DFT results

Task: estimate the SG4 result for cubic Ti₃SiC [Pm3̄m].
Answer: formation energy -0.7 eV per atom

Q: What does optB88-vdW give for trigonal PtSeTe [P3̄m1]?
A: The density of states within about 0.2 eV of the Fermi level is 0.390 states/eV per atom.

Q: What does DFT (PBEsol) give for trigonal MgCaNi₂P₂ (magnesium calcium nickel phosphide) [P3̄m1]?
A: The volume is 15 Å³ per atom.

Task: estimate the rVV10 result for trigonal Pd₃SeS₅ [P3m1].
Answer: bulk modulus 59 GPa

Q: What does DFT (LDA) give for tetragonal Zn₃Y₂Mn intermetallic [P4/mmm]?
A: The calculated band gap is 0.0 eV.

Task: estimate the r²SCAN+D4 result for triclinic Ca₂AsP₃N₈ [P1].
Answer: mean electronic relative permittivity 4.292 and long-wavelength refractive index (mean over directions) 2.072

Task: estimate the HSE12 result for cubic ReRuRhGe (rhenium ruthenium rhodium germanide) [F4̄3m].
Answer: lowest optical phonon at the zone centre (negative if imaginary) -242.2 cm⁻¹

Task: estimate the rigid-ion Morse (force field) result for monoclinic SrCaSn₃O₈ (strontium calcium tin oxide) [Cm].
Answer: shear modulus (Hill average) 43.45 GPa, Young's modulus (Hill average) 114.5 GPa, highest zone-centre vibration of the computed cell 751.4 cm⁻¹, energy of mixing from Ca2Sn3O8 and Sr2Sn3O8 in the C2/m structure 7.805 meV/atom, Poisson's ratio (Hill average) 0.317 and longitudinal speed of sound in a polycrystal 5.493 km/s

Q: What does DD-r²SCANH give for BiSbO4 [I41/a] (on the lattice of BiVO4)?
A: The calculated band gap is 4.4 eV.

Q: What does rVV10 give for monoclinic SnW₂Se₆ (tin tungsten selenide) [C2/m]?
A: The density is 7.422 g/cm³, the mean distance to the nearest neighbour is 2.638 Å, the lattice constant a is 13.21 Å, the lattice constant b is 3.483 Å, the lattice constant c is 10.56 Å and the β of the conventional cell is 117.8 °.

Q: What does PET-OMat-S (machine-learned potential) give for PdAu2AgIn [P3m1] (on the lattice of CoAu2AgIn) (remark: without LO-TO splitting)?
A: The highest zone-center phonon is 180 cm⁻¹.

Task: estimate the DFT (r2SCAN) result for hexagonal BaCd₅ intermetallic [P6/mmm].
Answer: resistivity from phonons at 300 K (in the basal plane) 30.87 μΩ cm, resistivity from phonons at 300 K (along c) 18.55 μΩ cm, electron-phonon coupling constant λ 0.572 and electrons' mean free path at 300 K 6.885 nm

Q: What does DFT (PBEsol) give for tetragonal Mn₂CoZn intermetallic [P4mm] (at 5 GPa) (remark: doubtful)?
A: The density of states within about 0.2 eV of the Fermi level is 0.979 states/eV per atom, the mean Fermi velocity is 1.437 10⁵ m/s, the spin polarisation near the Fermi level is 63.06 % and the largest spin moment on one atom is 2.058 μB.

Q: What does DFT (r2SCAN) give for tetragonal SiGe [P4̄m2] (+1% uniaxial strain parallel to [100])?
A: The energy relative to the unstrained cell is 0.984 meV/atom and the uniaxial stress, positive in tension is 1.550 GPa.

Task: estimate the DFT (r2SCAN) result for monoclinic Sn₂Zn₂Se₃Te [C2] (remark: doubtful: it relaxed to a cell whose proportions differ from the given one's by over 8%).
Answer: electron effective mass 0.30 electron masses

Q: What does DFT (r2SCAN) give for tetragonal HfTaN₂ (hafnium tantalum nitride) [I4₁/amd]?
A: The density of states within about 0.2 eV of the Fermi level is 0.377 states/eV per atom.

Task: estimate the SevenNet-0 (machine-learned potential) result for cubic MgHfIrZn intermetallic [F4̄3m].
Answer: bulk modulus 126 GPa

Q: What does r²SCAN+D3(BJ)-ATM give for B4 MgSe (under biaxial strain of +2% in the (0001) plane) (remark: without LO-TO splitting)?
A: The highest zone-center phonon is 287 cm⁻¹.

Experiment gives GaAl3N4 (alloy, P63mc) a band gap of 5.2 eV (film, doped, 295 K, photoluminescence).
Q: What does HSEsol give for GaAl3N4 [Amm2] (-1.5% biaxial strain in the (001) plane)?
A: The calculated smallest direct gap is 4.464 eV.

Q: What does r²SCAN+D3(BJ)-ATM give for rhombohedral NaLiSn₂Br₆ (sodium lithium tin bromide) [R3]?
A: The electron effective mass is 0.91 electron masses.

Task: estimate the DFT (PBEsol) result for tetragonal Sr₂RuCuSi₂ (strontium ruthenium copper silicide) [P4̄m2].
Answer: volume 23 Å³ per atom

Task: estimate the DFT (r2SCAN) result for InAl3P3Sb [R3m].
Answer: formation energy -0.5 eV per atom

Q: What does DFT (PBEsol) give for rhombohedral Cs₄SeTe [R3̄m] (remark: without LO-TO splitting)?
A: The highest zone-center phonon is 96 cm⁻¹.

Q: What does SOGGA give for SnSi2Ge2 [Cm]?
A: The volume is 23 Å³ per atom.